## monoclinic GaAlO3(100) [C2/m, No. 12], 17.7 Å thick layer
HSE06@PBE results
calculated electronic band gap: 5.04 eV
measured: GaAlO3 (alloy, R-3c): band gap = 6.45 eV (film, XPS energy-loss onset)

## La3AgAu3Sn4 [Cm, No. 8]
PET-MAD-S 1.6 (machine-learned potential) results
bulk modulus B0: 68 GPa

## half-Heusler YPtSb
PET-MAD-S 1.6 (machine-learned potential) results
volume: 23.7 Å3/atom
measured: volume = 23.05 Å³/atom (diffraction)

## SrS2 [I4/mcm], P substituting for S, 1 in 16
DFT (PBEsol) results
remark: doubtful
total magnetization of the cell: 0.110 Bohr magnetons
largest on-site spin moment: 0.020 Bohr magnetons

## PtPdSi2(010) [Pmn21, No. 31], 11.1 Å thick layer
DFT (PBE) results
surface energy per unit area: 1.58 J/m2

## Ti2CN [Pmmn], neutral C-on-N antisite, 32-atom cell
DFT (PBEsol) results
average outward displacement of the defect's nearest neighbors: -0.008 Å
maximum displacement of a host atom from its unrelaxed position: 0.016 Å

## KAlMo2O8(10-10) [P-3m1, No. 164], 4.9 Å thick layer
DFT (r2SCAN) results
CBM depth below vacuum: 5.96 eV

## Hf2TiCN2 [Imm2], (010) surface, 9.0 Å film
DFT (r2SCAN) results
near-Fermi-level density of states (DOS, window half-width ≈ 0.2 eV): 0.257 states/eV per atom

## Ti7C3N4 [R3m, No. 160], Zr on the Ti site (Zr_Ti) (site 6 of 7), Zr doping level: 14.3%
DFT (r2SCAN) results
near-Fermi-level density of states (DOS, window half-width ≈ 0.4 eV): 0.301 states/eV per atom

## Mg2Ti3O8(100) [C2/m, No. 12], 14.6 Å thick layer
DFT (PBEsol) results
CBM depth below vacuum: 3.27 eV

## Cu4Zn [I4/m, No. 87]
r²SCAN+D4 results
calculated electronic band gap: 0.00 eV

## α-Al2O3(10-11) [R-3c, No. 167], 9.9 Å thick layer
DFT (PBEsol) results
calculated electronic band gap: 3.59 eV
measured: bulk Al2O3 (hR10, R-3c): band gap = 8.7 eV (ceramic, >99% purity)

## TiTaSi4 [F222, No. 22], Nb on the Ti site (Nb_Ti), 1 in every 6 substituted
PET-OMat-S (machine-learned potential) results
substitutional energy: 0.00 eV

## ScGaYAlN4 [Pm]
r²SCAN+D3(BJ) results
remark: doubtful: it includes the strain energy of another functional's geometry
excess enthalpy over a mechanical mixture of Pm ScGaAl2N4 and Pm ScGaY2N4: 6.901 meV per atom

## SrHfBi2Sb4 [P4/mmm, No. 123]
PET-OMat-S (machine-learned potential) results
volume: 28.5 Å3/atom

## CoCuSi4 [R-3m, No. 166]
PET-OMat-S (machine-learned potential) results
formation enthalpy: -0.15 eV/atom

## MgZnO2 [P3m1], neutral O vacancy (site 1 of 6), 48-atom cell
HSE06+D3(BJ)-ATM results
calculated widest band gap in the vicinity of the Fermi level: 1.778 eV
calculated energy gap between occupied and unoccupied states: 1.124 eV
measured: Mg0.5Zn0.5O (alloy): band gap = 4.5 eV (film, metastable solid solution)

## L10 NiPt
WC results
remark: doubtful: it includes the strain energy of another functional's geometry
formation enthalpy: -0.08 eV/atom
measured: Pt0.5Ni0.5 (alloy, Fm-3m): formation enthalpy = -9.264 kJ/mol (298 K, solid solution, from solid Pt and Ni)

## NbWSe4 [C2/m, No. 12], nanosheet, number of layers: 1
rev-vdW-DF2 results
work function φ: 5.55 eV

## molybdenite (MoS2) [P63/mmc, No. 194], at a (0001) biaxial strain of +2%
hybrid DFT (HSE06) results
calculated widest band gap in the vicinity of the Fermi level: 1.163 eV
calculated energy gap between occupied and unoccupied states: 1.163 eV

## BSb, neutral missing B atom (V_B) in a sheet, 32-atom supercell, B-rich conditions
DFT (PBE) results
remark: doubtful: it includes the strain energy of another functional's geometry
ΔEf: 0.62 eV

## MgGeO3(100) [C2/m, No. 12], 18.5 Å thick layer
RPBE results
surface energy per unit area: 0.21 J/m2

## Fe2Ni2AuCu [Pm, No. 6]
DFT (PBE) results
formation enthalpy: 0.09 eV/atom

## AgCuF4 [P21/c], (001) surface, 11.4 Å film
DFT (PBE) results
ionization potential: 6.92 eV